Computed values

Q: What does r2SCAN+U give for CuNiCoFeO4 in P21/m?
A: The volume is 10.9 Å³ per atom.

Q: What does DFT (r2SCAN) give for the Ti-Mo-Pt compound TiMoPt$_2$ in Pmma?
A: The volume is 15.2 Å³ per atom.

Task: estimate the r2SCAN+rVV10 result for Y2Sc2ZrP3 in C2/m.
Answer: volume 21.6 Å³ per atom

Q: What does DFT (r2SCAN) give for platinum gold iridium oxide (Pt$_2$Au$_2$IrO$_5$) in P2/m?
A: The volume is 12.6 Å³ per atom.

Q: What does r2SCAN+rVV10 give for TaCN$_3$ in R32?
A: The volume is 9.7 Å³ per atom.

Q: What does r2SCAN+U give for SnO2 in I-42d?
A: The volume is 22.3 Å³ per atom.
Measurements on SnO2 (P42/mnm) find a volume of 11.92 Å³/atom (diffraction).

Q: What does r2SCAN+rVV10 give for nickel phosphide (Ni$_3$P$_2$) in I4/mmm (spin polarization neglected)?
A: The volume is 13.1 Å³ per atom.

Q: What does DFT (r2SCAN) give for lutetium oxide (Lu$_4$O$_5$) in P$\bar{3}$?
A: The volume is 15.0 Å³ per atom.

Q: What does DFT (r2SCAN) give for bismuth scandium telluride (BiScTe$_3$) in P2$_1$/m?
A: The volume is 34.8 Å³ per atom.

Q: What does r2SCAN+rVV10 give for tin tantalum oxide (SnTa$_2$O$_7$) in Pnna (spin polarization neglected)?
A: The volume is 11.8 Å³ per atom.
Experiment gives SnTa2O7 (C2/c) a volume of 11.56 Å³/atom (diffraction).

Q: What does DFT (r2SCAN) give for Hf2Ta3Sn4 in Fmmm (no spin)?
A: The volume is 21.3 Å³ per atom.

Task: estimate the DFT (r2SCAN) result for gallium aluminum arsenide (Ga$_4$AlAs$_5$) in I$\bar{4}$.
Answer: volume 22.8 Å³ per atom

Task: estimate the HSE06+D3 result for MnRhO2(SeO3) in P21/c.
Answer: volume 11.2 Å³ per atom

Q: What does DFT (r2SCAN) give for tantalum rhodium antimonide (TaRh$_6$Sb) in Fm$\bar{3}$m?
A: The volume is 14.7 Å³ per atom.

Q: What does DFT (r2SCAN) give for zinc titanium molybdenum nitride (Zn$_2$TiMoN$_4$) in P6$_3$mc?
A: The volume is 10.5 Å³ per atom.

Q: What does DFT (r2SCAN) give for Ti$_2$RhCu$_2$Ge$_2$Si$_2$ in P4/mmm?
A: The volume is 14.3 Å³ per atom.

Task: estimate the DFT (r2SCAN) result for spinel CuZr$_2$S$_4$.
Answer: volume 20.1 Å³ per atom

Q: What does DFT (r2SCAN) give for the Ca-Al-Sn compound CaAlSn$_5$ in P$\bar{3}$m1?
A: The volume is 31.3 Å³ per atom.

Q: What does r2SCAN+rVV10 give for the Sr-Pb-Sn compound SrPbSn in P2/m?
A: The volume is 33.4 Å³ per atom.

Q: What does DFT (r2SCAN) give for cobalt chromium telluride (CoCr$_3$Te$_6$) in P$\bar{3}$1c?
A: The volume is 24.3 Å³ per atom.

Q: What does DFT (r2SCAN) give for Ru35BeO2 in P3m1?
A: The volume is 13.0 Å³ per atom.

Q: What does DFT (r2SCAN) give for nickel aluminum zirconium nitride (Ni$_2$AlZr$_2$N$_5$) in C2/m?
A: The volume is 11.3 Å³ per atom.

Task: estimate the r2SCAN+rVV10 result for the Sc-Nb-Mn compound ScNbMn$_4$ in R3m.
Answer: volume 15.3 Å³ per atom

Q: What does DFT (r2SCAN) give for zinc iron sulfide (Zn$_3$Fe$_4$S$_9$) in P1?
A: The volume is 21.0 Å³ per atom.